monoclinic Ag2SnSTe2 (No. 8) | revPBE0 (remark: doubtful: the k-points may have missed a band edge, or a crossing of bands) | calculated largest E_g near the Fermi energy: 1.392 eV | calculated electronic gap between occupied and empty levels: 1.392 eV
double perovskite Ba2CdTeO6, neutral Ba vacancy (VBa), 30 atoms/cell | DFT-HSE06 | calculated largest E_g near the Fermi energy: 2.177 eV | calculated electronic gap between occupied and empty levels: 0.000 eV | total spin magnetic moment of the cell: 2 μ_B | maximum atom-resolved spin moment: 0.226 μ_B [lab value: undoped Ba2CdTeO6 (I4/m): band gap = 3.3 eV (powder, diffuse reflectance)]
cubic double perovskite strontium aluminum tantalate, vanadium-for-Ta substitution, 1 out of 4 | DFT-r2SCAN | calculated largest E_g near the Fermi energy: 2.065 eV | calculated electronic gap between occupied and empty levels: 2.034 eV
tetragonal Cu2HgI4 (copper mercury iodide) (No. 111), S-for-I substitution (SI), 1 out of 16 | DFT-HSE06 (remark: doubtful: a missing or small moment may come from starting with too little spin, or none) | calculated largest E_g near the Fermi energy: 1.379 eV | calculated electronic gap between occupied and empty levels: 0.000 eV [lab value: Cu2HgI4 (I-42m): band gap = 1.96 eV (film, optical measurement)]
gamma-yttrium pyrosilicate, B-for-Si substitution (BSi), 1 out of 8 | DFT-HSE06 | calculated largest E_g near the Fermi energy: 4.141 eV | calculated electronic gap between occupied and empty levels: 2.191 eV | total spin magnetic moment of the cell: 1 μ_B | maximum atom-resolved spin moment: 0.530 μ_B
InAl5P2Sb4 (Cm), Ga substituting for Al (site 2 of 5), 10% Ga | HSEsol | calculated largest E_g near the Fermi energy: 0.768 eV | calculated electronic gap between occupied and empty levels: 0.768 eV
monoclinic CuCd2GaS4 (No. 8), neutral Cd antisite on the Ga site (CdGa), 32 atoms/cell | DFT-HSE06 | calculated largest E_g near the Fermi energy: 0.543 eV | calculated electronic gap between occupied and empty levels: 0.000 eV | maximum atom-resolved spin moment: 0.132 μ_B
Cd3Hg3S2Te4 (Pm) | HISS+SOC | calculated largest E_g near the Fermi energy: 0.315 eV | calculated electronic gap between occupied and empty levels: 0.315 eV
ullmannite-type IrSbSe (No. 198), Fe-for-Ir substitution (FeIr), 1 out of 8 | DD-RSH-CAM | calculated largest E_g near the Fermi energy: 0.642 eV | calculated electronic gap between occupied and empty levels: 0.642 eV | total spin magnetic moment of the cell: 1 μ_B | maximum atom-resolved spin moment: 2.430 μ_B
monoclinic Hf2Zr2TiS10 (No. 8) | M06-2X | calculated largest E_g near the Fermi energy: 3.851 eV | calculated electronic gap between occupied and empty levels: 3.851 eV
monoclinic BaScCuSe3 (No. 11), Bi-for-Se substitution (BiSe) (next to 1 Cu and 2 Sc), 1 out of 12 | DFT-HSE06 (remark: doubtful: a missing or small moment may come from starting with too little spin, or none) | calculated largest E_g near the Fermi energy: 1.010 eV | calculated electronic gap between occupied and empty levels: 0.000 eV
Cd4Zn2STe5 (P1), Mg substituting for Zn (site 1 of 2), 1 in 6 | DD-RSH-CAM | calculated largest E_g near the Fermi energy: 1.831 eV | calculated electronic gap between occupied and empty levels: 1.831 eV
tetragonal Cu2Te2O5Cl2 (No. 81), Br-for-Cl substitution (BrCl), 1 out of 8 | WC (remark: not the ground state) | calculated largest E_g near the Fermi energy: 1.196 eV | calculated electronic gap between occupied and empty levels: 0.318 eV
tetragonal BeZnSe2 (No. 115), Cl-for-Se substitution (ClSe), 1 out of 16 | SOGGA | calculated largest E_g near the Fermi energy: 2.096 eV | calculated electronic gap between occupied and empty levels: 0.000 eV
tetragonal Zr3GeO8 (No. 121), Re-for-Ge substitution (ReGe), 1 out of 4 | DFT-HSE06 | calculated largest E_g near the Fermi energy: 2.412 eV | calculated electronic gap between occupied and empty levels: 1.653 eV | total spin magnetic moment of the cell: 1 μ_B
cinnabar-type mercury selenide, Na-for-Hg substitution (NaHg), 1 out of 12 | DFT-HSE06 | calculated largest E_g near the Fermi energy: 1.471 eV | calculated electronic gap between occupied and empty levels: 0.000 eV [lab value: undoped HgSe (F-43m): band gap = 0.0 eV (zero-gap material)]
tetragonal Rb2NiBr5 (No. 107), Cs-for-Rb substitution (CsRb), 1 out of 8 | B1WC | calculated largest E_g near the Fermi energy: 1.345 eV | calculated electronic gap between occupied and empty levels: 1.345 eV | total spin magnetic moment of the cell: 4 μ_B | maximum atom-resolved spin moment: 0.909 μ_B
rhombohedral K5F4Cl (No. 166) | DFT-HSE06 | calculated largest E_g near the Fermi energy: 6.022 eV | calculated electronic gap between occupied and empty levels: 6.022 eV
trigonal Bi2InSb3Te9 (No. 156) | r2SCAN+D3(BJ) | calculated largest E_g near the Fermi energy: 0.238 eV | calculated electronic gap between occupied and empty levels: 0.238 eV
triclinic Rb2AgPS4 (No. 2), neutral Rb vacancy (VRb) (7-fold site), 32 atoms/cell | PBEsol+D3(BJ) | calculated largest E_g near the Fermi energy: 2.206 eV | calculated electronic gap between occupied and empty levels: 0.000 eV [lab value: undoped Rb2AgPS4 (P-1): band gap = 2.6 eV (298 K, diffuse reflectance)]
1T-platinum disulfide (No. 164), Na-for-Pt substitution (NaPt), 1 out of 9 | DFT-HSE06 | calculated largest E_g near the Fermi energy: 0.464 eV | calculated electronic gap between occupied and empty levels: 0.000 eV [lab value: undoped PtS2 (P-3m1): band gap = 0.7 eV (powder, quoted from Hulliger)]
tetragonal ZrSiO4 (zirconium silicate) (No. 141), W-for-Zr substitution (WZr), 1 out of 8 | B1WC | calculated largest E_g near the Fermi energy: 2.912 eV | total spin magnetic moment of the cell: 2 μ_B | maximum atom-resolved spin moment: 1.541 μ_B [lab value: undoped ZrSiO4 (body-centred tetragonal, I41/amd): band gap = 6.5 eV (approximate)]
xilingolite (Pb3Bi2S6), Al-for-Pb substitution (AlPb) (site 3 of 3), x_Al = 16.7% | AM05 | calculated largest E_g near the Fermi energy: 0.701 eV | calculated electronic gap between occupied and empty levels: 0.000 eV
rhombohedral Cd2Zn5Te7 (No. 160) | DFT-HSE06 | calculated largest E_g near the Fermi energy: 1.797 eV | calculated electronic gap between occupied and empty levels: 1.797 eV